DFT results

Within DFT (PBEsol), ordered BaZn3.5Cd0.5 (#115) (uniaxial strain ∥ [110]: +1%) is found to have a density of states within about 0.2 eV of the Fermi level of 0.720 states/eV per atom, an energy relative to the unstrained cell of 0.146 meV/atom and a uniaxial stress, positive in tension of 0.146 GPa.
Within r2SCAN meta-GGA, In5PAs3Sb (#44) is found to have a formation energy of -0.34 eV/atom.
Within r2SCAN meta-GGA, AgCo7Ta4 (#166) is found to have a density of states within about 0.4 eV of the Fermi level of 1.059 states/eV per atom, a spin polarisation near the Fermi level of -2.11 % and a largest spin moment on one atom of 1.633 μB.
Within r2SCAN meta-GGA, Ta4RhNi (I422) is found to have a density of states within about 0.2 eV of the Fermi level of 0.796 states/eV per atom, a shear modulus (Hill average) of 78.67 GPa, a Young's modulus (Hill average) of 212.3 GPa, an elastic constant C11 of 344.0 GPa, an elastic constant C12 of 216.1 GPa and an elastic constant C13 of 145.6 GPa.
Within DD-RSH-CAM, C4H6N6O3 (#15) (at a pressure of 4 GPa) is found to have a calculated smallest direct gap of 5.086 eV.
ordered PtSe0.125S0.875 (#1) (uniaxial strain ∥ [010]: -0.8%) was studied in HSE06 hybrid DFT, where its calculated band gap equals 1.18 eV.
YPt5As (P4/mmm) was studied in DFT (PBEsol), where its elastic constant C33 equals 297.0 GPa, its elastic constant C44 equals 63.56 GPa, its Poisson's ratio (Hill average) equals 0.349, its longitudinal speed of sound in a polycrystal equals 4.237 km/s, its transverse speed of sound in a polycrystal equals 2.040 km/s and its elastic Debye temperature equals 267.3 K.
AlInPSb (#11) was studied in HSE12s, where its volume equals 22.7 Å³/atom.
Mg2Co2Si (P4/mbm) (on the lattice of Mg2Co2Ge) was studied in DFT (PBEsol), where its elastic constant C33 equals 163.9 GPa, its elastic constant C44 equals 55.11 GPa, its Poisson's ratio (Hill average) equals 0.263, its longitudinal speed of sound in a polycrystal equals 6.247 km/s, its transverse speed of sound in a polycrystal equals 3.542 km/s and its elastic Debye temperature equals 480.8 K.
CuThPO (#129) ((110) biaxial strain, ε = -2%) was studied in HSE06 hybrid DFT, where its calculated band gap equals 0.00 eV.
Within r²SCANh, Mo2W2SeTe7 (#156) (+2% strain along the [1-100] axis, no transverse cell relaxation) is found to have a calculated band gap of 0.76 eV.
Within r2SCAN meta-GGA, Nb3TeSe5 (#8) is found to have a density of states within about 0.2 eV of the Fermi level of 0.390 states/eV per atom.
Nb6Ta (#139) was studied in r2SCAN meta-GGA, where its density of states within about 0.2 eV of the Fermi level equals 1.469 states/eV per atom.
ZnMnS2 (#156) (antiferromagnetic order between adjacent (0001) planes) was studied in DFT-LDA (remark: doubtful: it includes the strain energy of another functional's geometry), where its energy relative to the ferromagnetic start equals -27.78 meV per Mn atom.
ordered Si1.5Sn0.5C (#156) (at a pressure of 8 GPa) was studied in r2SCAN meta-GGA, where its density of states within about 0.4 eV of the Fermi level equals 0.120 states/eV per atom.
rocksalt zirconium nitride was studied in r2SCAN meta-GGA, where its transverse speed of sound in a polycrystal equals 4.659 km/s and its elastic Debye temperature equals 671.7 K. In the lab, it shows a Debye temperature of 515 K (calorimetric, heat capacity).